Calculated properties

With r2SCAN, we obtain for Rb4Mg3H10 (space group #139) a calculated smallest direct gap of 4.21 eV.
With r2SCAN, we obtain for SrZn2O3 (space group #71) a Bader volume averaged over Sr sites of 15.9 Å^3, a Bader volume averaged over Zn sites of 9.6 Å^3 and a Bader volume averaged over O sites of 12.9 Å^3.
With r²SCAN+rVV10, we obtain for Cs3TeF (space group #221) an effective mass of electrons of 0.45 m_0.
Calculations on Hf2V3Al (space group R-3m) with r2SCAN yield a maximum local spin magnetic moment μ_spin within a sphere of 1.20 μ_B.
With r²SCAN+U, we obtain for Ba4Y2Cu6NiO15 (space group #8) a Bader volume averaged over Ba sites of 22.1 Å^3, a Bader volume averaged over Y sites of 11.9 Å^3, a Bader volume averaged over Cu sites of 11.1 Å^3, a Bader volume averaged over Ni sites of 9.0 Å^3 and a Bader volume averaged over O sites of 12.5 Å^3.
Calculations on Y2NiPtGa4 (space group #38) with r2SCAN yield a Bader volume averaged over Y sites of 15.2 Å^3, a Bader volume averaged over Ni sites of 16.7 Å^3, a Bader volume averaged over Pt sites of 24.2 Å^3 and a Bader volume averaged over Ga sites of 17.7 Å^3.
Calculations on TlAsH2Cl8 (space group #2) with r²SCAN+rVV10 yield a mean atoms-in-molecules (AIM) charge on Tl of 1.39 e, a mean atoms-in-molecules (AIM) charge on As of 1.35 e, a mean atoms-in-molecules (AIM) charge on H of 0.42 e and a mean atoms-in-molecules (AIM) charge on Cl of -0.45 e.
Calculations on Ba2CuOsO6 (space group #139) with r²SCAN+U yield a magnetization of 0.25 T and a Fermi-level spin polarization of 88 %.
Calculations on Cs2K3PuO6 (space group #12) with r²SCAN shifted to the HSE06 gap yield a refractive index extrapolated to infinite wavelength of 1.86, an ε_inf of 3.47, a real part of the complex refractive index at 589 nm of 1.93, a zero-frequency electronic birefringence Δn(0) of 0.013, a birefringence at a wavelength of 589 nm of 0.020 and a Vd of 15.
Calculations on Y3Mg9Rh2 (space group #71) with r2SCAN yield a main component Vzz of the EFG tensor at Rh of 8.73 ×10²¹ V/m² and an asymmetry parameter of the electric field gradient at Rh of 0.83.
With r²SCAN + spin-orbit coupling, we obtain for YCo3 (space group R-3m) a magnetocrystalline anisotropy energy per unit volume of 1.38 MJ/m³, a magnetic anisotropy energy (MAE) of 0.17 meV per magnetic atom, a μ₀H_a of 4.3 T, a dimensionless magnetic hardness (κ) of 1.65, a theoretical (BH)_max of 127 kJ/m³ and a spin magnetization of 0.80 T. In experiments on it, the net moment is 0.45 μB/atom (by vibrating-sample magnetometry, on a powder).
With r2SCAN, we obtain for Cu3VO4 (space group #121) an electron eff. mass (ab plane) of 0.62 m_0 and a me* along c of 0.59 m_0.